Calculated properties

rhombohedral tungsten(IV) selenide (WSe2) (space group R3m), using the WS2 cell parameters; HSE06@PBE; theoretical lowest direct bandgap: 2.153 eV; vs measured: unstrained WSe2 (P63/mmc): smallest direct gap = 1.69 eV (0 K, reflectance of the A exciton)
D019 La3Al; DFT (PBEsol); V/N: 29 Å³ per atom